DFT results

| compound | space group | case | measured | theory | remark | result |
|---|---|---|---|---|---|---|
| ordered In0.375Ga0.625Se0.5S0.5 | P1 | neutral interstitial O (O_i), supercell size: 32 atoms | - | SCAN0 | - | calculated largest eigenvalue gap in the neighborhood of the Fermi level 2.699 eV; calculated E_gap (HOMO-LUMO) 2.699 eV |
| Na3CoO2 | P42/mnm | - | - | hybrid DFT (HSE06) | - | calculated largest eigenvalue gap in the neighborhood of the Fermi level 2.334 eV; calculated E_gap (HOMO-LUMO) 2.334 eV; highest spin moment of any atom 1.869 μB |
| ordered YSc0.5In0.5N2 | C2/m | neutral vacant Y site (VY) (site 2 of 2), supercell size: 32 atoms | - | hybrid DFT (HSE06) | - | calculated largest eigenvalue gap in the neighborhood of the Fermi level 1.055 eV; calculated E_gap (HOMO-LUMO) 0.000 eV; total magnetic moment per cell 3 μB; highest spin moment of any atom 0.539 μB |
| sodalite-type Mg4P6N12S | - | Ag-for-Mg substitution (AgMg), Ag doping level: 12.5% | - | DD-RSH-CAM | doubtful: the run may have ended in a false, metastable or unconverged electronic or spin state | calculated largest eigenvalue gap in the neighborhood of the Fermi level 5.914 eV; calculated E_gap (HOMO-LUMO) 0.000 eV |
| Zn2SnSe4 | I-4 | Pb-for-Sn substitution (PbSn), substitution level 1/5 | - | B3LYP | - | calculated largest eigenvalue gap in the neighborhood of the Fermi level 1.694 eV; calculated E_gap (HOMO-LUMO) 1.694 eV |
| alpha-Bi2SeO5 | Aem2 | neutral vacant Se site (VSe), supercell size: 32 atoms | - | r2SCAN+D3(BJ) | - | calculated largest eigenvalue gap in the neighborhood of the Fermi level 1.645 eV; calculated E_gap (HOMO-LUMO) 1.045 eV |
| Mg3Nb6O11 | P-3m1 | Ga-for-Mg substitution (GaMg) (4-fold site), substitution level 1/6 | - | TASK | - | calculated largest eigenvalue gap in the neighborhood of the Fermi level 0.610 eV; calculated E_gap (HOMO-LUMO) 0.000 eV |
| KAsS3 | P2_1 | neutral S on the As site (SAs), supercell size: 30 atoms | - | r2SCANh | doubtful | calculated largest eigenvalue gap in the neighborhood of the Fermi level 1.238 eV |
| AgCdAlTe3 | Cm | Sn-for-Al substitution (SnAl), substitution level 1/6 | - | r2SCAN+rVV10 | - | calculated largest eigenvalue gap in the neighborhood of the Fermi level 0.485 eV |
| wolframite-type MgWO4 | P2/c | Bi-for-Mg substitution (BiMg), substitution level 1/4 | undoped MgWO4 (wolframite, monoclinic, P2/c): band gap = 4.06 eV | vdW-DF2 | - | calculated largest eigenvalue gap in the neighborhood of the Fermi level 2.428 eV; calculated E_gap (HOMO-LUMO) 0.063 eV |
| LaAuS2 | Pc | neutral S self-interstitial (S_i), supercell size: 32 atoms | - | AM05 | - | calculated largest eigenvalue gap in the neighborhood of the Fermi level 1.715 eV; calculated E_gap (HOMO-LUMO) 1.715 eV |
| FeB2O4 | C2/c | Cu-for-Fe substitution (CuFe), substitution level 1/4 | - | hybrid DFT (HSE06) | not the ground state; doubtful | calculated largest eigenvalue gap in the neighborhood of the Fermi level 1.767 eV |
| LuAl3C3 | P6_3/mmc | Zn-for-Al substitution (ZnAl) (4-fold site), Zn doping level: 4.17% | - | DFT (r2SCAN) | doubtful: the cells may differ in a second way, such as a distortion that only some of them made, so their differences needn't come from the stated change | calculated largest eigenvalue gap in the neighborhood of the Fermi level 0.548 eV |
| MgP2 | P4_32_12 | Be-for-Mg substitution (BeMg), substitution level 1/16 | - | hybrid DFT (HSE06) | - | calculated largest eigenvalue gap in the neighborhood of the Fermi level 2.059 eV; calculated E_gap (HOMO-LUMO) 2.059 eV |
| ordered BaZr0.5Ti0.5O3 | Fm-3m | neutral Ba on the Ti site (BaTi), supercell size: 40 atoms | undoped BaZr0.5Ti0.5O3 (alloy, Pm-3m): band gap = 3.3 eV (diffuse reflectance) | DSH+SOC | - | calculated largest eigenvalue gap in the neighborhood of the Fermi level 4.958 eV; calculated E_gap (HOMO-LUMO) 4.958 eV |
| GeCu2O4 | Fddd | - | GeCu2O4 (I41/amd): ordered moment = 0.89 μB (for Cu, roughly, at 2 K, by neutron diffraction, on a powder) | HISS | - | calculated largest eigenvalue gap in the neighborhood of the Fermi level 4.290 eV; calculated E_gap (HOMO-LUMO) 4.290 eV; highest spin moment of any atom 0.792 μB |
| SrV2O6 | C2/m | K substituting for Sr, 1 in 6 | - | DFT (r2SCAN) | - | calculated largest eigenvalue gap in the neighborhood of the Fermi level 2.608 eV; calculated E_gap (HOMO-LUMO) 0.000 eV |
| ordered PbS0.75Te0.25 | Pm | neutral Te on the S site (TeS) (site 1 of 3), supercell size: 32 atoms | - | rVV10 | - | calculated largest eigenvalue gap in the neighborhood of the Fermi level 0.474 eV; calculated E_gap (HOMO-LUMO) 0.474 eV |
| scheelite-type BaWO4 | I4_1/a | - | - | rev-vdW-DF2 | - | calculated largest eigenvalue gap in the neighborhood of the Fermi level 4.729 eV; calculated E_gap (HOMO-LUMO) 4.729 eV |
| PbFCl-type LaSF | - | Se-for-S substitution (SeS), substitution level 1/8 | undoped LaSF (P4/nmm): band gap = 2.8 eV (optical absorption edge) | DFT-PBEsol | - | calculated largest eigenvalue gap in the neighborhood of the Fermi level 1.258 eV; calculated E_gap (HOMO-LUMO) 1.258 eV |
| ordered K1.5Na0.5AuBi | Pm | Ag-for-Au substitution (AgAu), Ag doping level: 12.5% | - | MS1 | - | calculated largest eigenvalue gap in the neighborhood of the Fermi level 0.794 eV; calculated E_gap (HOMO-LUMO) 0.794 eV |
| K2S2O5 | P2_1/m | H-for-O substitution (HO) (site 1 of 3), substitution level 1/20 | - | r2SCAN+D3(BJ) | - | calculated largest eigenvalue gap in the neighborhood of the Fermi level 1.617 eV; calculated E_gap (HOMO-LUMO) 1.617 eV |
| Sr3Bi2Se6 | R-3m | Ge-for-Bi substitution (GeBi), substitution level 1/6 | - | rVV10 | doubtful: the moment doesn't fit the electron count, so bands are partly filled on this k-mesh | calculated largest eigenvalue gap in the neighborhood of the Fermi level 0.433 eV; calculated E_gap (HOMO-LUMO) 0.000 eV |
| ScGa2AlO6 | C2/c | F-for-O substitution (FO) (next to 1 Al, 1 Ga and 2 Sc), F doping level: 4.17% | - | hybrid DFT (HSE06) | - | calculated largest eigenvalue gap in the neighborhood of the Fermi level 4.579 eV; calculated E_gap (HOMO-LUMO) 0.000 eV |